Computed values

| crystal | space group | system | theory | calculated smallest direct gap [eV] | lab value |
|---|---|---|---|---|---|
| cubic perovskite SrZrO₃ | - | at a pressure of 3 GPa | r²SCAN | 4.254 | - |
| NaLaTi₂O₆ | No. 38 | - | GGA-PBE | 2.418 | - |
| GeBi₂Sb₂S₇ | No. 156 | - | LDA | 0.388 | - |
| Ga₂AlP₃ | No. 44 | - | HSE06@PBE | 2.808 | - |
| CdZn₄S₅ | No. 160 | uniaxial strain ∥ [0001]: +0.75% | SCAN | 2.077 | CdZn4S5 (alloy, F-43m): band gap 3.25 eV (film, 190 nm, optical absorption) |
| MgGeO3 | C2/c | - | PBE0@PBE | 5.677 | MgGeO3 (Pbca): optical gap 5.68 eV (polycrystal, 295 K, diffuse reflectance) |
| cubic perovskite BiAlO3 | Pm-3m | - | HSE | 2.987 | - |
| Mg4SnGe | P4/mmm | - | PBE0 | 0.993 | - |